* ordered HfSe1.5S0.5, 2D form: DFT (PBEsol) ionization energy 5.60 eV
* (0001)-oriented β-Sn3N4 surface (space group No. 176), 5.2 Å slab: DFT (LDA) (remark: doubtful: the cell's symmetry or starting geometry may have kept it from a lower structure) ionization energy 5.76 eV; vs lab value: Sn3N4 (Fd-3m): ionisation energy 5.9 eV (film)